compound & symmetry & method & result & lab value \\
\hline
Y3Hf3CoTe2 & P-62m & r2SCAN & electrons per atom (filled shells, Y 4d) 2.3; band centre from the Fermi level (filled shells, Y 4d) -2.12 eV; electrons per atom (filled shells, Hf 5d) 3.1; band centre from the Fermi level (filled shells, Hf 5d) -1.60 eV; electrons per atom (filled shells, Co 3d) 7.8; band centre from the Fermi level (filled shells, Co 3d) -1.92 eV & - \\
Mo2AlC & R3m & r2SCAN & mean Bader charge (Mo) 0.40 e; mean Bader charge (Al) 0.61 e; mean Bader charge (C) -1.42 e & - \\
Au5Zr & #189 & r2SCAN & elastic constant (C11) 226 GPa; elastic constant (C12) 140 GPa; elastic constant (C13) 108 GPa; elastic constant (C33) 204 GPa; elastic constant (C44) 21.8 GPa & - \\
Pd15Mn4Ti & #123 & r2SCAN & resistivity times mean free path along worst axis 27.0 ×10⁻¹⁶ Ω m² & - \\
CuIr2MgSc4 & #166 & r2SCAN & field gradient Vzz (Mg) -0.37 ×10²¹ V/m²; field gradient's asymmetry (Mg) 0.00; quadrupole coupling size (Mg) 1.78 MHz; highest NQR line (Mg) 0.533 MHz; field gradient Vzz (Cu) 0.57 ×10²¹ V/m²; field gradient's asymmetry (Cu) 0.00 & - \\
AuRb5H4 & #12 & r2SCAN+rVV10 & electron mass (along b) 0.28 m_e; electron mass (at 19° from [101]) 0.71 m_e; electron mass (along [10−1]) 0.90 m_e & - \\
Rb2Hg3Te4 & Pbcn & r2SCAN+rVV10 shifted to the HSE06 gap & refractive index at 589 nm (along a) 3.24; refractive index at 589 nm (along b) 3.65; refractive index at 589 nm (along c) 3.47 & - \\
MnCo2Te6 & #12 & r2SCAN+rVV10 & resistivity times mean free path along worst axis 56.7 ×10⁻¹⁶ Ω m²; spin polarisation of current 16 % & - \\
FeNaP2O7 & #14 & HSE06 & calculated band gap 4.09 eV & - \\
Rh6NbSc & #187 & r2SCAN & plasma frequency 4.95 eV; rms Fermi velocity 4.59 ×10⁵ m/s; resistivity times mean free path 10.0 ×10⁻¹⁶ Ω m²; lowest plasma frequency 4.93 eV; highest plasma frequency 4.99 eV; resistivity times mean free path along best axis 9.51 ×10⁻¹⁶ Ω m² & - \\
AlAuTa2 & #139 & r2SCAN & shear modulus 54.2 GPa; Young's modulus 149 GPa; Poisson ratio 0.37; density 14.5 g/cm³; hydrostatic bulk modulus 191 GPa; universal anisotropy index 23 & - \\
BaSr5 & P-62m & r2SCAN & magnetisation 0.002 T & - \\
CuEu2Ge4O12 & #2 & r2SCAN+U & net magnetic moment 0.68 μB per atom & - \\
YSc9Zr2 & P4/mmm & r2SCAN & states at the Fermi level 0.85 per eV per atom & - \\
Cd4SrLi8 & #139 & r2SCAN & interband ε2 (3 eV) 2.6; interband ε2 (5 eV) 1.6 & - \\
FeGdO4 & #141 & HSE06 & sizes of the largest moments within atomic spheres (Gd) 6.90 μB; sizes of the largest moments within atomic spheres (Fe) 2.33 μB & - \\
NiMn3Nb2 & #194 & r2SCAN & states at the Fermi level 0.95 per eV per atom & - \\
Tl2NbBr4Cl2 & C2/m & r2SCAN+rVV10 & sizes of spin moments (with spin-orbit coupling, Nb) 0.60 μB & - \\
In8Zn & #139 & r2SCAN & nearest neighbours (Zn–In) 3.04 Å; nearest neighbours (In–In) 3.24 Å & - \\
NbGa11La6O28 & #5 & r2SCAN & calculated band gap 3.93 eV & La3Ga5.5Nb0.5O14 (Ca3Ga2Ge4O14 type, trigonal (also called orthorhombic in the paper), P321): band gap = 3.95 eV (powder, 300 K, UV-vis absorption) \\
HfCoIn & Cmcm & r2SCAN & net magnetic moment 0.00 μB per atom & - \\
ZnCuBi2Ba2F14 & #15 & r2SCAN+U & nearest neighbours (Cu–F) 1.91 Å; nearest neighbours (Zn–F) 1.92 Å; nearest neighbours (Bi–F) 2.21 Å; nearest neighbours (Ba–F) 2.65 Å & - \\
GaMnTl2O6 & #1 & r2SCAN & mean Bader charge (Tl) 1.60 e; mean Bader charge (Mn) 1.83 e; mean Bader charge (Ga) 2.00 e; mean Bader charge (O) -1.17 e & - \\
Ga2Ni4Y2Sr & #12 & r2SCAN & plasma frequency 3.29 eV; rms Fermi velocity 3.46 ×10⁵ m/s; resistivity times mean free path 18.0 ×10⁻¹⁶ Ω m²; lowest plasma frequency 2.35 eV; highest plasma frequency 4.40 eV; resistivity times mean free path along best axis 11.0 ×10⁻¹⁶ Ω m² & - \\